Simulation summary

Task: estimate the PET-MAD-S 1.6 (machine-learned potential) result for orthorhombic ScGe2 (Cmcm, No. 63).
Answer: mean atomic volume 18 Å³ per atom

Q: What does r2SCAN meta-GGA give for orthorhombic Sr2Ba2Se3Te (Pmmm, No. 47) (biaxially strained by -2% in the (001) plane)?
A: The mean atomic volume is 35 Å³ per atom.

Q: What does HSE06 hybrid DFT give for monoclinic SnIn2ZnN4 (Pm, No. 6)?
A: The mean atomic volume is 15 Å³ per atom.

Q: What does DFT-LDA give for tetragonal CuBa2Br6 (I4/mmm, No. 139)?
A: The mean atomic volume is 27 Å³ per atom.

Q: What does DFT (PBEsol) give for orthorhombic MnPd2 (Pnma, No. 62) (remark: not the ground state)?
A: The mean atomic volume is 14 Å³ per atom.

Task: estimate the PET-MAD-S 1.6 (machine-learned potential) result for monoclinic Lu2YFr3S6 (C2/m, No. 12) (at a pressure of 2 GPa).
Answer: mean atomic volume 28 Å³ per atom

Q: What does r2SCAN meta-GGA give for MgWO4 (I41/a)?
A: The mean atomic volume is 11 Å³ per atom.
As measured, MgWO4 (P2/c) has a volume of 11.00 Å³/atom (diffraction).

Q: What does r2SCAN meta-GGA give for monoclinic Pd2Co (C2/m, No. 12) (spin-unpolarized)?
A: The mean atomic volume is 13 Å³ per atom.